compound  symmetry  case  functional  result  experiment
GaInPSb  P3m1, #156  -  GGA-PBE  lattice constant a 4.273 Å; lattice constant c 7.168 Å; density 4.941 g/cm³; mean distance to the nearest neighbour 2.594 Å; shortest distance from P to its first shell of neighbours 2.551 Å; longest distance from P to its first shell of neighbours 2.576 Å  -
As2In3Sb  Cm, #8  Cm-ordered, unlike-pair fraction 44%  r2SCAN meta-GGA  lattice constant a 22.98 Å; lattice constant b 4.434 Å; lattice constant c 7.671 Å; density 5.550 g/cm³; mean distance to the nearest neighbour 2.675 Å; β of the conventional cell 109.4 °  -
Mo2PtS8Ti  P3m1, #156  -  PBE+D3(BJ)  lattice constant a 3.228 Å; lattice constant c 23.53 Å; density 5.406 g/cm³; mean distance to the nearest neighbour 2.407 Å; shortest distance from Pt to its first shell of neighbours 2.346 Å; longest distance from Pt to its first shell of neighbours 2.495 Å  -
beta-LiAl  Fd-3m  -  r2SCAN meta-GGA  lattice constant a 6.329 Å; density 1.778 g/cm³; mean distance to the nearest neighbour 2.740 Å; shortest distance from Al to its first shell of neighbours 2.740 Å; longest distance from Al to its first shell of neighbours 2.740 Å  a = 6.373 Å (cubic), density = 1.725 g/cm³ (δ, cubic)
NbS7SeW3  Pm, #6  uniaxial strain ε = -1% along [100]  PBE+D3(BJ)  lattice constant a 5.500 Å; lattice constant b 3.215 Å; lattice constant c 12.07 Å; density 7.376 g/cm³; mean distance to the nearest neighbour 2.418 Å; shortest distance from Se to its first shell of neighbours 2.530 Å  -
Hf3NbO8  I-42m, #121  uniaxial strain ε = -1% along [001]  GGA-PBE  lattice constant a 5.089 Å; lattice constant c 10.32 Å; density 9.395 g/cm³; mean distance to the nearest neighbour 2.045 Å; shortest distance from Nb to its first shell of neighbours 1.994 Å; longest distance from Nb to its first shell of neighbours 1.994 Å  -
CdHgSTe  R3m, #160  at 1 GPa  GGA-PBEsol  lattice constant a 4.337 Å; lattice constant c 21.33 Å; density 6.776 g/cm³; mean distance to the nearest neighbour 2.582 Å; shortest distance from Hg to its first shell of neighbours 2.602 Å; longest distance from Hg to its first shell of neighbours 2.790 Å  -
AlNaSi  P4/nmm, #129  -  GGA-PBEsol  lattice constant a 4.103 Å; lattice constant c 7.296 Å; density 2.110 g/cm³; mean distance to the nearest neighbour 2.744 Å; shortest distance from Na to its first shell of neighbours 3.110 Å; longest distance from Na to its first shell of neighbours 3.520 Å  a = 4.122, c = 7.363 Å (anti-PbFCl type, tetragonal, XRD)